First-principles data

## KCaBr$_{3}$ in Cmcm, No. 63, -0.75% isotropic strain within the (001) plane
PBEsol results
theoretical lowest direct bandgap: 4.472 eV

## LiInTe$_{2}$ in P$\bar{3}$m1, No. 164, uniaxial ε_[11$\bar{2}$0] = +1.5%, ε$_{⊥}$ = 0
GW (G0W0 from HSE06) results
theoretical lowest direct bandgap: 1.703 eV
observed: unstrained LiInTe2 (tetragonal, I-42d): band gap = 1.5 eV (direct)

## ScGa$_{2}$AlN$_{4}$ in P$\bar{4}$m2, No. 115, -2% isotropic strain within the (110) plane
PBE0 results
theoretical lowest direct bandgap: 4.616 eV

## YInW2O8 in P-3m1
HSE06 results
theoretical lowest direct bandgap: 5.306 eV

## HfTiN$_{2}$O in I4mm, No. 107
PBEsol results
theoretical lowest direct bandgap: 1.330 eV

## GeAsSe in Pnna, No. 52, +2.25% strain applied along the [010] axis
GLLB-SC results
theoretical lowest direct bandgap: 2.632 eV

## zinc-blende AlP in F-43m, +3.6% uniaxial strain along [111]
HSE06 results
theoretical lowest direct bandgap: 3.683 eV
observed: unstrained AlP (F-43m): smallest direct gap = 3.62 eV (experimental value from Madelung's handbook)

## KSbF$_{6}$ in R$\bar{3}$, No. 148
DD-r²SCANH+SOC results
theoretical lowest direct bandgap: 11.92 eV

## CdPtH6 in R-3
mBEEF results
theoretical lowest direct bandgap: 2.899 eV

## InAl$_{2}$As$_{3}$ in Imm2, No. 44, -3.6% equibiaxial strain in (001), other strain components zero
PBEsol results
theoretical lowest direct bandgap: 1.299 eV

## zinc blende AlSb, +1% strain applied along the [110] axis
HSE06 results
theoretical lowest direct bandgap: 2.188 eV
energy relative to the unstrained structure: 0.762 meV atom⁻¹
σ$_{uniaxial}$ (tensile > 0): 0.850 GPa
observed: unstrained AlSb (zincblende, F-43m): smallest direct gap = 2.3 eV (295 K, critical point E0, electroreflectance)

## Ga$_{2}$AlAs$_{3}$ in C222, No. 21
PBEsol results
theoretical lowest direct bandgap: 0.851 eV

## ordered Mg$_{0.75}$Cd$_{0.25}$S in Cmmm, No. 65
WC results
theoretical lowest direct bandgap: 1.568 eV

## BaY2O4 in Cmcm
GW (G0W0 from r²SCAN) results
theoretical lowest direct bandgap: 4.602 eV

## perovskite KTaO$_{3}$, shear strain of +2.4% between the [001] and [110] directions
HSEsol results
theoretical lowest direct bandgap: 4.097 eV
energy relative to the unstrained structure: 2.459 meV atom⁻¹
shearing stress (τ): 2.643 GPa
observed: unstrained KTaO3 (Pm-3m): smallest direct gap = 4.15 eV (295 K, spectroscopic ellipsometry)

## Pb$_{5}$SSe$_{3}$Te in R3m, No. 160
GW (G0W0 from r²SCAN) results
theoretical lowest direct bandgap: 0.798 eV